Calculated properties

WNbS₂Se₂ (No. 156), -2.4% biaxial strain in the (0001) plane, other dimensions held / GFN1-xTB (tight binding) / density of states within about 0.2 eV of the Fermi level: 0.753 states/eV per atom / energy relative to the unstrained cell: 10.88 meV/atom / mean in-plane stress, positive in tension: -4.489 GPa
ScIrSi3 (I4mm), +3% uniaxial strain along [110] / r2SCAN+rVV10 / density of states within about 0.2 eV of the Fermi level: 0.286 states/eV per atom
HfReS2Se2, sheet / r2SCAN meta-GGA / density of states within about 0.2 eV of the Fermi level: 0.232 states/eV per atom
AlB2-type CrB2 (P6/mmm) / GGA-PBE / density of states within about 0.2 eV of the Fermi level: 0.730 states/eV per atom / mean Fermi velocity: 2.993 10⁵ m/s / spin polarisation near the Fermi level: 42.58 % / largest spin moment on one atom: 1.133 μB / Drude plasma energy (mean over directions): 5.631 eV / Drude plasma energy (in the basal plane): 5.254 eV [experimental value: ordered moment = 0.5 μB (hexagonal C32 (AlB2-type), single crystal, for Cr, neutron scattering)]